Al1 O3 Y1 (R3m)
functional: HSE06@PBE
computed smallest direct gap: 3.712 eV

GeSiO4 (I-4), +1.5% biaxial strain in the (110) plane
functional: HSE06@PBE
computed smallest direct gap: 6.331 eV

Ge5 Si1 (I4̄m2)
functional: HSE06@PBE
computed smallest direct gap: 0.986 eV

h-BN, +0.5% biaxial strain in the (0001) plane
functional: GW (G0W0 from PBE)
computed smallest direct gap: 4.877 eV
observed: BN (hexagonal (h-BN), P63/mmc): smallest direct gap 6.45 eV (film, doped, 300 K, photocurrent excitation spectroscopy)

Cd1 Mg1 Se4 Zn2 (Pm)
functional: PBEsol
computed smallest direct gap: 1.212 eV

Al2 C1 O1 (P6̄m2)
functional: HSEsol
computed smallest direct gap: 2.756 eV

Y2ScInN4 (P4mm)
functional: PBEsol
computed smallest direct gap: 0.330 eV

Ge1 Ru2 Si1 (P2₁), +0.8% uniaxial strain along [010]
functional: mBJ
computed smallest direct gap: 0.316 eV
observed: unstrained RuSi0.5Ge0.5 (alloy, P213): band gap 0.2 eV (electrical transport)